Calculated properties

Pb₈S₂Se₃Te₃ (Pmm2), +1% uniaxial strain along [001] by DFT (PBE) -> theoretical lowest direct band-gap energy E_dir 0.724 eV
MgPbZr2S6 (Pmm2), +0.5% biaxial strain in the (100) plane by PET-OMAD-S (machine-learned potential) -> volume per atom 27.3 Å^3/atom
Mo₂CoCsO₈ (P-1) by PBE+U -> maximum local spin moment 3.140 μ_B
MoNb₃O₆ (R3), +1% biaxial strain in the (0001) plane by DFT (PBEsol) -> theoretical band gap 0.00 eV
SnGeSeTe (Pmm2) by DFT (PBE) (remark: without LO-TO splitting) -> highest-frequency Γ mode without LO–TO splitting 165 cm-1
wurtzite BP by DFT (LDA) -> volume per atom 11.3 Å^3/atom [measured: BP (F-43m): volume 11.68 Å³/atom (diffraction)]
InTe (P6₃/mmc) by revPBE+D3(BJ) -> elastic modulus C33 48.11 GPa, elastic modulus C44 10.94 GPa, Poisson's ratio (Hill) 0.267
AlMn₃C (Pm-3m), spins ferromagnetic by DFT (PBEsol) -> average DOS within approximately ±0.4 eV of the Fermi level 0.860 states/eV per atom, spin polarisation of the electronic states near the Fermi level -27.29 %, maximum local spin moment 1.295 μ_B [measured: AlMn3C (perovskite type, Pm-3m): ordered moment 1.25 μB (for Mn)]